compound; space group; case; functional; remark; highest optical phonon frequency at Γ [1/cm]; observed
Ta3P5; Cmcm; -; PET-OMat-S (machine-learned potential); without LO-TO splitting; 446; -
cobalt mononitride; F-43m; pressurized to 6 GPa; DFT-HSE06; without LO-TO splitting; 695; -
SrMgAg5; I-4m2; +1.5% axial strain along [001] at fixed cross-section; DFT-r2SCAN; without LO-TO splitting; 241; -
CdZn4Se3Te2; R3m; -; PET-MAD-S 1.6 (machine-learned potential); without LO-TO splitting; 231; -
L10 AuCu; P4/mmm; uniaxial strain ε = -2.4% along [001]; EAM (force field); without LO-TO splitting; 199; -
Zr3Pd4As4; I-42m; -; DFT-PBEsol; without LO-TO splitting; 243; -
TiNb2Si2; P4/mbm; -; DFT-PBEsol; without LO-TO splitting; 486; -
PtCdF6; R-3; -; DFT-PBEsol; without LO-TO splitting; 603; -
Na2AuCuSe2; C2/m; -; DFT-PBEsol; without LO-TO splitting; 327; -
B4PAsSb2; Pmm2; pressurized to 6 GPa; DFT-PBEsol; without LO-TO splitting; 728; -
Sc2Ni2Ga; Immm; on the lattice of Sc2Ni2Si; PET-OMat-S (machine-learned potential); without LO-TO splitting; 296; -
Hf4Si3Ge; Pmm2; -; DFT-r2SCAN; without LO-TO splitting; 360; -
L10 CoPt; P4/mmm; uniaxial strain ε = -1.2% along [110]; MEAM (force field); without LO-TO splitting; 222; -
MnP; Cmcm; -; DFT-HSE06; without LO-TO splitting; 531; -
Rb4HClBr2; P2/m; -3% uniaxial strain along [001]; DFT (LDA); without LO-TO splitting; 409; -
Hf2RuCu; Fm-3m; uniaxial strain ε = +0.8% along [110]; DFT-PBEsol; without LO-TO splitting; 163; -
La4Ga2O; I4/mmm; -; SevenNet-0 (machine-learned potential); without LO-TO splitting; 209; -
MgCd2Hg3Te6; P3m1; -; DFT-r2SCAN; without LO-TO splitting; 258; -
IrIn2; Fm-3m; -; AM05+SOC; without LO-TO splitting; 150; -
TiWRu4Al2; P4/mmm; -; DFT-PBEsol; without LO-TO splitting; 376; -
Au3SF2; Immm; uniaxial strain ε = +0.8% along [100]; HSE06+D3(BJ); without LO-TO splitting; 369; -
Mg5HgS2Te4; P3m1; -; PET-OMat-S (machine-learned potential); without LO-TO splitting; 355; -
Pb2Sn2HgS5; Cm; +0.75% (010) biaxial strain; DFT-r2SCAN; without LO-TO splitting; 326; -
BaV2As2O11; R-3m; -; MACE-MPA-0 (machine-learned potential); without LO-TO splitting; 934; -
BeZn2SeTe2; P63mc; -; DFT-r2SCAN; without LO-TO splitting; 515; -
Ba6HfO8; Fm-3m; -; DFT-PBEsol; without LO-TO splitting; 547; -
BaBiO3; R3; -; DFT-PBEsol; without LO-TO splitting; 536; BaBiO3 (monoclinic distorted perovskite, C2/m): highest zone-centre phonon 570 cm⁻¹ (Raman scattering)
GaBAsSb; P3m1; -; DFT-PBEsol; without LO-TO splitting; 621; -
In4AsPBi2; I-4; +0.75% (001) biaxial strain; DFT-PBEsol; without LO-TO splitting; 289; -
Ga4P2AsSb; P-42m; -; DFT (LDA); without LO-TO splitting; 340; -
AgAlTe2; P-4m2; -; DFT-r2SCAN; without LO-TO splitting; 341; -
InGa3P3Sb; R3m; -0.5% (0001) biaxial strain; DFT-PBEsol; without LO-TO splitting; 360; -